First-principles data

formula	space group	system	functional	remark	result	measured
RbLi2Sb	Amm2, no. 38	-	LMBJ	doubtful	hole mass (harmonic mean over directions) 0.497 m_e	-
Pb3Cd2S2Se3	R3m, no. 160	-	PBEsol	-	volume 24.7 Å³ per atom	-
La4Se3O4	Amm2	-0.8% biaxial strain in the (010) plane	PBEsol	-	volume 20.2 Å³ per atom	unstrained La4Se3O4 (Amm2): volume = 21.02 Å³/atom (298 K, diffraction)
sphalerite-type cadmium selenide	-	uniaxially strained by -2.4% along [111], zero transverse strain	DD-r2SCANH	-	theoretical smallest direct gap 1.591 eV	unstrained CdSe (sphalerite, F-43m): band gap = 1.7 eV (300 K, direct)
Zr3Ti3AgIn	R3, no. 146	-	HSE06	-	bulk modulus 108 GPa	-
Au2CuIn	I4/mmm	-	PBEsol	-	volume 16.6 Å³ per atom	-
B2 PdAl	Pm-3m	-	LDA	without LO-TO splitting	highest zone-center phonon frequency 242 cm⁻¹	-
Hf2TiNbN4	P2/m, no. 10	-	PBEsol	-	formation energy -1.71 eV per atom	-
Zr2PdAl3	R-3m	-	GAM	-	formation energy -0.68 eV per atom	-
SrTiIrIn	F-43m, no. 216	-	r2SCAN	-	mean electron effective mass 1.19 electron masses	-
MgNiGa	I4mm, no. 107	-	HISS	without LO-TO splitting	highest zone-center phonon frequency 313 cm⁻¹	-
La2Ti4Pd3Rh	Amm2, no. 38	-	HSE06	-	theoretical band gap 0.00 eV	-
LiLu2RuO6	P21/c, no. 14	-0.8% [010] uniaxial strain	HSE06	-	largest spin moment on one atom 1.838 μB; energy relative to the unstrained cell 0.378 meV/atom; uniaxial stress, positive in tension -1.363 GPa	-
Ba2LaTaO6	C2/m, no. 12	-	r2SCAN+D3(BJ)	-	volume 16.0 Å³ per atom	-
In2Al3As4P	R3m	-	r2SCAN	-	hole mass (harmonic mean over directions) 0.215 m_e	-
HfAgZn	P-6m2, no. 187	-	HSE06	without LO-TO splitting	highest zone-center phonon frequency 188 cm⁻¹	-
V6PdSi	Pm-3, no. 200	-	PBEsol	-	bulk modulus 213 GPa	-
LaYAgCu	P4mm, no. 99	-	r2SCAN	-	theoretical band gap 0.00 eV	-
Ca4BiS2Br	I4/mmm, no. 139	-	BEEF-vdW	-	elastic constant C33 76.66 GPa; elastic constant C44 21.07 GPa; highest zone-centre vibration of the computed cell 226.7 cm⁻¹; Poisson's ratio (Hill average) 0.225; longitudinal speed of sound in a polycrystal 4.429 km/s; transverse speed of sound in a polycrystal 2.638 km/s	-
AgCuIn2Te4	I-4, no. 82	-	HISS+SOC	-	theoretical band gap 0.97 eV	-
CdAlGaSe3Te	P1, no. 1	-	r2SCAN	-	longest distance from Ga to its first shell of neighbours 2.612 Å	-
RhSn	P213, no. 198	-	PET-OMAD-S (machine-learned potential)	-	volume 16.8 Å³ per atom	volume = 16.90 Å³/atom (diffraction)
Cs2SCl4IBr	I4mm, no. 107	-	SOGGA	-	hole mass (harmonic mean over directions) 1.266 m_e	-
aluminum monosulfide	P63/mmc, no. 194	pressure: 6 GPa	optPBE-vdW	-	lowest optical phonon at the zone centre (negative if imaginary) 53.43 cm⁻¹	-